Computed values

Within DFT-PBEsol, Au₂AgCd in P4/mmm, #123 is found to have a density of states within about 0.4 eV of the Fermi level of 0.287 states/eV per atom and a highest zone-centre vibration of the computed cell of 156.8 cm⁻¹.
Within DFT-PBEsol, VPd₂Zn in P4/mmm, #123 is found to have an elastic constant C13 of 151.4 GPa, an elastic constant C33 of 259.7 GPa, an elastic constant C44 of 108.8 GPa, a Drude plasma energy (mean over directions) of 5.004 eV, a Drude plasma energy (in the basal plane) of 4.865 eV and a Drude plasma energy (along c) of 5.272 eV.
HgCd₅S₃Se₃ in P3m1, #156 was studied in GW (G0W0 from r2SCAN), where its calculated band gap equals 1.2 eV.
Ca₂Pt₃Si in R-3m, #166 was studied in DFT-PBEsol (remark: without LO-TO splitting), where its highest zone-center phonon equals 280 cm⁻¹.
Rh₂MgIn in P4/mmm, #123 was studied in HSE03 (remark: without LO-TO splitting), where its highest zone-center phonon equals 312 cm⁻¹.
Within optB88-vdW, Cd₅S₂Se₃ in R-3m, #166 is found to have a calculated band gap of 0.0 eV.
NaCa₂TaO₅ in Immm, #71 was studied in r2SCAN+D3(BJ)-ATM, where its formation energy equals -3.0 eV per atom.
Within DFT-HSE06, famatinite Cu3SbS4 in I-42m (remark: doubtful) is found to have a calculated band gap of 0.8 eV. When it is measured, the band gap is 0.74 eV (famatinite, 298 K).
InAlS₃ in C2/m, #12 was studied in rVV10, where its volume equals 24 Å³ per atom.
Within DFT-PBEsol, Lu₂C₃N₆ in R-3c, #167 (on the lattice of Sc2C3N6) (remark: without LO-TO splitting) is found to have a highest zone-center phonon of 2327 cm⁻¹. Experiment gives unstrained Lu2C3N6 (R-3c) a highest zone-centre phonon of 2080 cm⁻¹ (infrared).
CsNaSe in P-6m2, #187 was studied in DFT-PBEsol, where its formation energy equals -1.0 eV per atom.
rhombohedral barium titanate (+1.6% biaxial strain in the (0001) plane) was studied in DFT-PBEsol, where its energy relative to the unstrained cell equals 6.357 meV/atom and its mean in-plane stress, positive in tension equals 4.850 GPa.